Computed values

BaY3Ru (P63/mmc), neutral Ba vacancy, 30-atom cell, from the pure elements by r²SCAN → formation energy 1.52 eV
NbRh3 (Pm-3m) by GGA-PBEsol → volume 14.2 Å³ per atom [measured: volume = 14.34 Å³/atom (diffraction)]
Ru3Ta4W (I4/mmm), Ta-site Nb, 1 out of 16 by r²SCAN+D3(BJ)-ATM → substitution energy 0.23 eV
Ni3Si4 (R-3m), (11-20)-oriented surface, 5.4 Å slab by HSE → density of states within about 0.2 eV of the Fermi level 0.253 states/eV per atom
InMo3S3 (P63/m) by r²SCAN → volume 20.8 Å³ per atom
Nb4O5 (P42/nmc), Nb-site Sn, 1 out of 16 by r²SCAN+rVV10 → substitution energy 3.12 eV
HfPt2Se3Te3 (Cm), freestanding sheet, 1L by HSE06+D3(BJ) → calculated band gap 0.64 eV
Mo5TaW4 (P4/mmm) by SG4 (remark: doubtful) → density of states within about 0.2 eV of the Fermi level 0.561 states/eV per atom
Nb2Ru3Ti (P4/mmm), Ti-site Ta, 1 out of 4 by HSEsol → density of states within about 0.4 eV of the Fermi level 0.724 states/eV per atom
Ni5Pd (P-3m1), (10-10)-oriented surface, 8.8 Å slab by MEAM (force field) → surface energy 1.73 J/m²
ordered FeGa0.2Al0.8 (P4/mmm) by r²SCAN (remark: doubtful: it relaxed to a cell whose proportions differ from the given one's by over 8%; without LO-TO splitting) → highest zone-center phonon frequency 392 cm⁻¹
Fe7PtNi6 (P4/mmm), Co substituting for Fe (site 1 of 4), 14.3% Co by GGA-PBEsol → density of states within about 0.4 eV of the Fermi level 0.860 states/eV per atom, spin polarisation near the Fermi level -42.12 %, net spin moment of the cell 21.62 μB, largest spin moment on one atom 2.643 μB
Rb3PoH (R-3m), neutral O interstitial, 35-atom cell, from the pure elements by GGA-PBEsol → formation energy -0.39 eV
In7P5As2 (I-4m2) by HSE → calculated widest gap near the Fermi level 1.048 eV, calculated gap between filled and empty levels 1.048 eV
MoSe4Ta2Te2 (P3m1), neutral missing Se atom (site 1 of 4), supercell size: 36 atoms by r²SCAN (remark: doubtful: the cells may differ in a second way, such as a distortion that only some of them made, so their differences needn't come from the stated change) → density of states within about 0.4 eV of the Fermi level 0.405 states/eV per atom
CoF16Mg4NiZn2 (P-1) by HSE → largest spin moment on one atom 2.783 μB